[DFT-PBEsol] hexagonal SrPtAs [No. 194] (remark: doubtful: it includes the strain energy of another functional's geometry): enthalpy of formation = -1.01 eV atom⁻¹
[SCAN] monoclinic PdNiSiGe [No. 6], 1/1 superlattice: calculated band gap = 0.00 eV
[SevenNet-0 (machine-learned potential)] orthorhombic TaNbAsP [No. 44], 3/3 superlattice: enthalpy of formation = -0.74 eV atom⁻¹
[PBE+D3(BJ)] WSSe, ultrathin sheet, double layer, interlayer rotation 180°, Se at the S top site (remark: doubtful): electron affinity = 4.68 eV
[DFT-r2SCAN] monoclinic SnPbCSi [No. 6], 2/2 superlattice: DOS within ~0.4 eV of EF = 0.163 states/eV per atom
[DFT-PBEsol] trigonal ordered Ga0.5Al0.5Bi [No. 156]: lattice parameter a = 4.470 Å, lattice parameter c = 7.358 Å, mass per unit volume = 6.713 g/cm3, mean nearest-neighbor separation = 2.741 Å, average nearest-neighbor distance around Bi (CN = 4) = 2.745 Å
[DFT-PBE] BaCdAsF [P4/nmm]: harmonic average of the effective mass of holes over crystal directions = 0.373 m_0
[DFT-PBEsol] Fe4Sb2TeSe [P-6m2], 1 + 1 superlattice: mass per unit volume = 8.576 g/cm3, mean nearest-neighbor separation = 2.494 Å, lattice parameter a = 3.910 Å, lattice parameter c = 9.850 Å, average nearest-neighbor distance around Te (CN = 6) = 2.576 Å, average nearest-neighbor distance around Se (CN = 6) = 2.546 Å
[DFT-PBE] tetragonal ordered In0.5Ga0.5Sb [No. 115], 3/3 superlattice: mass per unit volume = 5.347 g/cm3, mean nearest-neighbor separation = 2.774 Å, lattice parameter a = 4.544 Å, lattice parameter c = 19.32 Å, average nearest-neighbor distance around In (CN = 4) = 2.846 Å, average nearest-neighbor distance around Ga (CN = 4) = 2.725 Å
[WC] NiCoSi [Pnma]: DOS within ~0.4 eV of EF = 0.703 states/eV per atom
[BLYP] trigonal CrFeCN [No. 156], 4/4 superlattice: DOS within ~0.4 eV of EF = 0.759 states/eV per atom, spin polarisation of the electronic states near the Fermi level = 3.59 %, maximum spin magnetic moment on a single atom = 2.158 μ_B
[PBEsol+D3(BJ)] InGa2AlP4 [Pm]: electron effective mass m* = 0.16 m_0
[HSE06@PBE] InGaSSe, ultrathin sheet, double layer, interlayer rotation 180°, Se at the S top site (remark: doubtful): electron affinity = 4.40 eV
[DFT-PBEsol] Hf2Ti2CN [P2], 2 + 2 superlattice: volume = 14.2 Å3/atom
[RPBE] orthorhombic FeCoB2 [No. 31]: DOS within ~0.4 eV of EF = 0.655 states/eV per atom, spin polarisation of the electronic states near the Fermi level = -48.92 %, maximum spin magnetic moment on a single atom = 1.263 μ_B
[DFT-PBE] MoSe2, ultrathin sheet, two monolayers in the same orientation, selenium above selenium: ionization potential (IP) = 5.27 eV
[DFT-PBEsol] tetragonal Pb4GeCSn2 [No. 115], 3/3 superlattice: volume = 31.0 Å3/atom
[PBE+D3(BJ)] GaCBr, ultrathin sheet, 2L, parallel, top-layer Br over bottom-layer Ga: bilayer binding energy = 0.292 J/m^2
[PET-MAD-S 1.6 (machine-learned potential)] orthorhombic ZrNbSi2 [No. 71]: volume = 17.0 Å3/atom
[DFT-PBE] fcc Pt: calculated band gap = 0.00 eV; vs experiment: band gap = 0 eV (a metal, no gap)
[PBE+D3(BJ)] ordered In0.5Ga0.5S, ultrathin sheet, bilayer, parallel stacking, S above a hollow site: lattice parameter a = 3.720 Å, mean nearest-neighbor separation = 2.442 Å, geometric thickness (center to center of the outermost atoms) = 12.84 Å, center-to-center interlayer distance = 7.897 Å
[r2SCAN+rVV10] ordered In0.5Ga0.5Se, ultrathin sheet, bilayer, one layer rotated by 180°, Se at the hollow site (remark: doubtful): electron affinity = 4.63 eV
[SevenNet-0 (machine-learned potential)] HfTiTaNbN4 [P2/m], 1 + 1 superlattice: bulk modulus B0 = 279 GPa
[r2SCAN+rVV10] MoTe2, ultrathin sheet, bilayer, one layer rotated by 180°, Te directly above Te: electron affinity = 3.85 eV